DFT results

According to LDA, Ge4TeSe3 (space group R3m) has a mean atomic volume of 22.7 Å³ per atom. At the rVV10 level, ScGe2SbSe5 (space group P3m1) shows a mean atomic volume of 25.1 Å³ per atom. According to MACE-MPA-0+D3(BJ) (machine-learned potential), Al2ZnO4 spinel has a mean atomic volume of 9.6 Å³ per atom. Experimentally, it has a volume of 9.46 Å³/atom (diffraction). At the PBE level, Pt3CaBaO8 (space group R3m) shows a mean atomic volume of 15.0 Å³ per atom. According to MACE-MPA-0 (machine-learned potential), Rb2TeBr5Cl (space group I4mm) has a mean atomic volume of 37.6 Å³ per atom. According to SevenNet-l3i5 (machine-learned potential), Zr3CaBa2O9 (space group Amm2) has a mean atomic volume of 15.2 Å³ per atom. At the MACE-MPA-0 (machine-learned potential) level, PdSe2 (space group Pa-3) shows a mean atomic volume of 20.4 Å³ per atom. Experiment gives PdSe2 (Pbca) a volume of 21.20 Å³/atom (diffraction). At the LDA level, half-Heusler BiPtSc shows a mean atomic volume of 21.9 Å³ per atom. At the SevenNet-0 (machine-learned potential) level, PdMgO2 (space group R-3m) shows a mean atomic volume of 10.9 Å³ per atom. According to r²SCAN, trigonal Te (space group P3121) has a mean atomic volume of 36.1 Å³ per atom. When it is measured, the volume is 34.00 Å³/atom (diffraction). According to PET-OMAD-S (machine-learned potential), Hg3Ca3As2P (space group P-62m) has a mean atomic volume of 22.7 Å³ per atom. According to PBE, CuNi3 (space group Pm-3m) has a mean atomic volume of 11.1 Å³ per atom.